## zinc blende GeSi [F-43m, no. 216]
evGW0 results
computed band gap: 1.3 eV
experiment: Si0.5Ge0.5 (alloy, amorphous): optical gap 1.45 eV (film, hydrogenated a-Si,Ge:H, about 50 at.% Ge, glow discharge, Tauc plot)

## Pt5ZnAl2 [Pbam, no. 55]
r2SCAN meta-GGA results
V/N: 14 Å³ per atom

## Cu7PS6 [P2_13, no. 198]
HSE06 hybrid DFT results
formation energy per atom: -0.3 eV per atom

## AgGaSeS [Cc, no. 9]
HSE06 hybrid DFT results
computed band gap: 1.9 eV
experiment: AgGaSeS (alloy, I-42d): band gap 2.33 eV (nanostructure, UV-vis absorption edge extrapolation)

## RhInSb [Cmce], (111) surface
r2SCAN meta-GGA results
r2SCAN-calculated energy of nondissociative adsorption of H2O: -0.49 eV

## cesium silver bismuth chloride double perovskite
r2SCAN+rVV10 results
magnetization M: 0.0 μB/atom

## Gd3(BO3)2F3 [C2/c, no. 15]
an estimate of Ce³⁺'s light (r2SCAN+U ΔSCF and a learned potential's force constants) results
predicted Stokes shift ΔS of the Ce³⁺ activator: 0.47 eV
estimated FWHM of each of the two Ce³⁺ emission bands at 300 K: 277 meV

## double perovskite lanthanum magnesium titanate
HSE06 hybrid DFT results
computed minimum direct energy gap: 4.94 eV